| Compound | Symmetry | Case | Functional | Remark | Result | experiment |
|---|---|---|---|---|---|---|
| Ti3Pt4Sb4 | I-42m | - | DFT-HSE06 | - | theoretical E_gap 1.44 eV | - |
| MgVO2 | R-3m | (10-17) surface | DFT-r2SCAN | may be polar | surface formation energy 1.70 J/m2 | - |
| (11-20) Ta6WFe6 surface | R-3m | - | DFT-r2SCAN | - | electron work function 4.31 eV | - |
| (0001) V4Au2C3 surface | P-6m2 | - | DFT-r2SCAN | on the second side of (0001), next to Au | dissociation barrier of adsorbed H2O (r2SCAN) 2.02 eV; energy barrier for dissociating gaseous H2O on the surface (r²SCAN) 1.79 eV; final-state energy for H2O dissociation onto adjacent sites (r2SCAN) 1.42 eV; r2SCAN saddle-point energy for H2O dissociation 1.79 eV | - |
| (110) zinc blende indium(III) phosphide surface | - | - | band alignment in G0W0 (on r²SCAN's bands) | - | IP (G0W0) 5.98 eV; one-shot GW electron affinity at the most stable facet 4.54 eV | ionisation energy = 5.69 eV (zincblende, (110) face, 300 K, photoemission), electron affinity = 4.4 eV ((110) face, derived from the photoelectric threshold) |
| ZnAlBO4 | Pnma | - | DFT-r2SCAN | - | theoretical density 4.52 g/cc; formation energy with respect to competing phases 42 meV atom⁻¹; atomisation energy per atom 5.82 eV atom⁻¹ | - |
| VW12Pb | I4/mmm | - | DFT-r2SCAN | - | average volume per atom 16.6 Å^3/atom | - |
| zinc chromate | I-4 | - | DFT-r2SCAN | - | shear modulus μ 6 GPa; tensile modulus 13 GPa | - |
| TlLuW2O8 | C2/c | - | DFT-r2SCAN | - | formation energy -2.57 eV atom⁻¹ | - |
| NiBe3 | Fm-3m | (111) surface, no spin | DFT-r2SCAN | - | electron work function 4.59 eV | - |
| LaRhSn | P-62m | - | DFT-r2SCAN | - | K0 100 GPa | - |
| RbNa2Li9Si12O30 | C2/m | - | r²SCAN+rVV10 | - | theoretical density 2.51 g/cc; atomisation energy per atom 5.79 eV atom⁻¹ | - |
| Ba4ZrO6 | R-3c | - | DFT-r2SCAN | - | K0 83 GPa | - |
| CrTiN2 | I41/amd | - | DFT-r2SCAN | - | shear modulus μ 189 GPa; tensile modulus 462 GPa | - |
| KCoO | I4/mmm | - | DFT-r2SCAN | - | max. atomic moment 1.76 μB; saturation magnetic polarisation Js 0.40 T; energy gain of the FM state over the most stable alternative spin configuration 3 meV per magnetic atom | - |
| Zr7WB16 | P6/mmm | - | DFT-r2SCAN | - | shear modulus μ 226 GPa; tensile modulus 522 GPa | - |
| CsRb(SH)(SeH) | P21/m | - | derived from HSE06, and from the study of self-trapping (r²SCAN+rVV10, with the carrier's self-interaction removed), with any spin-orbit correction | - | theoretical energy gap, corrected for any spin-orbit coupling, minus the depth of the self-trapped hole (STH) state measured from the VBM 1.57 eV | - |
| TlAlS2 | C2/c | Be on Al's site | r²SCAN, against HSE06's band edges | - | acceptor ionisation energy (EA − EV) 0.41 eV; ionization energy of the deepest defect level, measured from the nearer band edge 0.41 eV; defect emission peak energy 1.18 eV; classical capture barrier 0.34 eV | - |
| pyrite copper disulfide | - | - | DFT-r2SCAN | - | magnetization M 0.00 μB per atom | - |
| Al4Sb2Te2Se | Cc | - | r²SCAN+rVV10 | - | theoretical density 4.25 g/cc; formation energy with respect to competing phases 13 meV atom⁻¹; atomisation energy per atom 3.61 eV atom⁻¹ | - |
| YBi3O6 | Ia-3 | - | DFT-r2SCAN | - | magnetization M 0.00 μB per atom | - |
| Hg2CdTe3 | Cc | - | DFT-HSE06 | - | theoretical E_gap 0.48 eV | - |
| NdTiSbO6 | P-1 | - | DFT-r2SCAN | - | average volume per atom 13.2 Å^3/atom | - |
| Rb2WO(O2)F4 | Cmc21 | - | r²SCAN+rVV10 | - | K0 20 GPa | - |